{"formula": "YPd2Sn", "sg": "Fm-3m", "case": "at 7.5 GPa", "xc": "PBEsol+SOC", "density of states within about 0.2 eV of the Fermi energy [states/eV per atom]": 0.505, "Fermi-surface average of v_F [10⁵ m/s]": 4.986}
{"formula": "hexagonal ZrWIr₆", "sg": "P-6m2", "xc": "r2SCAN+D3(BJ)", "density of states within about 0.2 eV of the Fermi energy [states/eV per atom]": 0.391}
{"formula": "inverse Heusler Fe₂CoSi", "sg": "F-43m", "xc": "DFT-HSE06", "density of states within about 0.2 eV of the Fermi energy [states/eV per atom]": 0.604, "spin polarisation near the Fermi level [%]": -58.07, "largest local spin magnetic moment μ_spin [μB]": 3.048}
{"formula": "NbTiN", "sg": "P4/nmm", "xc": "DFT-PBEsol", "density of states within about 0.2 eV of the Fermi energy [states/eV per atom]": 0.383, "Voigt–Reuss–Hill shear modulus [GPa]": 93.71, "polycrystalline Young's modulus (Hill) [GPa]": 245.2, "C11 [GPa]": 376.1, "C12 [GPa]": 195.4, "C13 [GPa]": 141.5}
{"formula": "monoclinic SnSi₄Ge₂C", "sg": "Pm", "case": "(001) biaxial strain, ε = -1%", "xc": "DFT-PBEsol", "density of states within about 0.2 eV of the Fermi energy [states/eV per atom]": 0.146, "energy relative to the unstrained structure [meV per atom]": 1.687, "mean biaxial stress (tension positive) [GPa]": -1.316}
{"formula": "orthorhombic Ti₃Al", "sg": "Pmmn", "xc": "DFT-r2SCAN", "density of states within about 0.2 eV of the Fermi energy [states/eV per atom]": 0.815, "Voigt–Reuss–Hill shear modulus [GPa]": 72.41, "polycrystalline Young's modulus (Hill) [GPa]": 181.6, "total energy with respect to the P63/mmc structure [meV per atom]": 12.28, "Hill-averaged Poisson ratio": 0.254, "longitudinal sound velocity v_l (polycrystalline) [km/s]": 7.181, "experimental value": "Ti3Al (P63/mmc): shear modulus 59 GPa, Poisson's ratio 0.31 (polycrystal, 298 K); Ti3Al (α2, P63/mmc): Young's modulus 145 GPa"}
{"formula": "orthorhombic NbPt", "sg": "Amm2", "case": "uniaxial strain ∥ [001]: +1%, transverse dimensions constant", "xc": "SCAN+rVV10", "density of states within about 0.2 eV of the Fermi energy [states/eV per atom]": 0.810, "energy relative to the unstrained structure [meV per atom]": 1.465, "stress along the uniaxial loading direction (positive for tension) [GPa]": 3.226}
{"formula": "Sn2Si3C4Ge", "sg": "P3m1", "case": "-0.5% uniaxial strain along [11-20]", "xc": "DFT-PBEsol", "density of states within about 0.2 eV of the Fermi energy [states/eV per atom]": 0.112, "energy relative to the unstrained structure [meV per atom]": 0.252, "stress along the uniaxial loading direction (positive for tension) [GPa]": -1.016}
{"formula": "AlGeTe2", "sg": "R-3m", "xc": "vdW-DF", "density of states within about 0.2 eV of the Fermi energy [states/eV per atom]": 0.413, "Fermi-surface average of v_F [10⁵ m/s]": 7.042}
{"formula": "orthorhombic Ti₂VAu", "sg": "Ama2", "xc": "DFT-PBEsol", "remark": "doubtful: the average over energy may be far from the value at the Fermi level itself, and can even change the other way", "density of states within about 0.2 eV of the Fermi energy [states/eV per atom]": 0.802}
{"formula": "orthorhombic TiV₂RuN₂", "sg": "Imm2", "xc": "r2SCAN+SOC", "density of states within about 0.2 eV of the Fermi energy [states/eV per atom]": 0.589}
{"formula": "tetragonal ordered AlSb₀.₅As₀.₅", "sg": "P4/mmm", "case": "uniaxial strain ∥ [110]: +2.4%, transverse dimensions constant", "xc": "DFT (LDA)", "density of states within about 0.2 eV of the Fermi energy [states/eV per atom]": 0.527, "Fermi-surface average of v_F [10⁵ m/s]": 6.198}
{"formula": "orthorhombic GeSi₄C", "sg": "Imm2", "xc": "DFT-r2SCAN", "density of states within about 0.2 eV of the Fermi energy [states/eV per atom]": 0.018}
{"formula": "orthorhombic HfV₂O", "sg": "Cmmm", "xc": "DFT-PBEsol", "density of states within about 0.2 eV of the Fermi energy [states/eV per atom]": 1.054, "Fermi-surface average of v_F [10⁵ m/s]": 2.106, "spin polarisation near the Fermi level [%]": 3.64, "largest local spin magnetic moment μ_spin [μB]": 0.118}
{"formula": "rhombohedral Sc₂Co₃Ga", "sg": "R-3m", "xc": "LDA (VWN)", "density of states within about 0.2 eV of the Fermi energy [states/eV per atom]": 1.186}
{"formula": "orthorhombic Ti₃NbCN₃", "sg": "Pmm2", "case": "at the lattice parameters of Ti₃VCN₃", "xc": "TM", "density of states within about 0.2 eV of the Fermi energy [states/eV per atom]": 0.358}